Simulation summary

Crystal & Space group & Theory & Result & experiment \\
\hline
CuCr$_2$O$_7$ (copper dichromate) & No. 63 & r2SCAN+U & swelling on filling with Li -8.8 %; mean voltage on filling with Li 3.71 V; mean binding energy of Li in the voids 3.71 eV per atom; Li atoms taken up per formula unit 1; energy above rivals once filled with Li 50 meV per atom & - \\
NbWNi2B2 & Pmc21 & GGA-PBE & energy of formation -0.5 eV/atom & - \\
CsCl-type rubidium iodide & No. 221 & the RPA on the volume (on PBEsol's orbitals) & volume by the RPA 41.90 Å³ per atom & RbI (Fm-3m): volume = 49.47 Å³/atom (diffraction) \\
SbICl2 & P21/m & r2SCAN+rVV10 & net moment 0.0 μB/atom & - \\